Task: estimate the r²SCAN result for AgCaI₃ (#15).
Answer: shear modulus 5 GPa and elastic modulus (E) 13 GPa

Task: estimate the r²SCAN result for CdBiTeI₃ (#156).
Answer: E_f -0.6 eV per atom

Q: What does r²SCAN+rVV10 give for the (0001) facet of K₃C₄S (#156)?
A: The surface formation energy is 0.2 J/m^2.

Q: What does r²SCAN+U give for Be₄CuO₄F (#166) (temperature: 300, grain: 20)?
A: The largest principal value of the r2SCAN+U BTE lattice thermal conductivity tensor at 300 K is 131.90 W m-1 K-1, the orientation-averaged κ_ph at 300 K with all elements monoisotopic (Boltzmann transport, r2SCAN with a Hubbard U correction) is 104.77 W m-1 K-1, the Γ_4ph/Γ_total of heat-carrying phonons at 300 K (r2SCAN+U, BTE) is 8.1 %, the Λ_50 (r2SCAN+U phonon BTE, 300 K) is 56.0 nm, the a-axis lattice thermal conductivity κ_lat at 300 K (r2SCAN+U, phonon BTE) is 131.90 W m-1 K-1 and the κ_lat,b (300 K, BTE, r²SCAN+U) is 131.90 W m-1 K-1.

Q: What does HSE give for SiTe₂O₈ (#2)?
A: The E_f is -1.3 eV per atom.

Q: What does a model fitted to full electron-phonon transport (PBEsol, on bands fitted to HSE06's) give for MoS₂ (molybdenum(IV) sulfide) (#194)?
A: The optimised power factor S²σ for hole doping (directional mean, model calibrated on full matrix elements) is 35 μW/(cm K²).

As measured, CdAg2GeS4 (Pna21) has a band gap of 2.32 eV (UV/vis/NIR diffuse reflectance).
Q: What does HSE give for CdAg₂GeS₄ (#33)?
A: The calculated min. direct gap is 2.01 eV.

Q: What does r²SCANh give for AlGaZnSiAs₄ (#82)?
A: The calculated min. direct gap is 2.04 eV and the theoretical density is 4.61 g/cm³.

Task: estimate the r²SCAN result for Bi2O3 (P-421c).
Answer: electronic part of the relative permittivity at the r²SCAN level 5.71

Task: estimate the G₀W₀@r²SCAN result for Ag₆MgY₂ (#139) (start: r²SCAN).
Answer: hot-electron lifetime at 2 eV (G0W0) 5.9 fs, electron inelastic mean free path λ at 2 eV in the G0W0 approximation 2.3 nm, G0W0 hole lifetime at 2 eV 6.0 fs, hot-hole inelastic mean free path λ_h at 2 eV from one-shot GW 3.6 nm and electron inelastic mean free path λ at 5 eV in the G0W0 approximation 0.8 nm

Task: estimate the r²SCAN result for BeSi4S9 (P42/mnm).
Answer: theoretical density 2.12 g/cm³, ΔE vs. competing phases 26 meV/atom and cohesive energy 4.31 eV per atom

Task: estimate the r²SCAN result for MoVTiB₆ (#183).
Answer: theoretical density 5.76 g/cm³, ΔE vs. competing phases 53 meV/atom, cohesive energy 6.52 eV per atom and DOS(E_F) 0.35 per eV per atom

Q: What does the Bethe-Salpeter equation (on r²SCAN's bands) give for alpha-potassium aluminium hydride?
A: The Bethe-Salpeter binding energy E_b of the first singlet exciton is 1.272 eV, the energy separation from S_1 to the first bright excitonic state is 89 meV, the splitting between the lowest singlet and the first non-dark singlet is 89 meV, the total oscillator strength of the lowest bright exciton is 2.44 per nm³, the f_osc (first bright exciton, optimal polarization) is 7.3 per nm³ and the exciton singlet–triplet splitting is 510.6 meV.

Task: estimate the r²SCAN result for WAuCuTe₄ (#40).
Answer: volume per atom 31 Å³/atom

Task: estimate the perturbation theory (r²SCAN) result for Au₃AgO₆ (#1) (temperature: 900, bands: hse06, carriers: electrons, doping: 19).
Answer: clamped-ion permittivity ε_∞ used for AMSET transport calculations 9.4

Q: What does r²SCAN give for the (110) facet of Sn₂Au₂MgLu (#115)?
A: The surface formation energy is 1.1 J/m^2.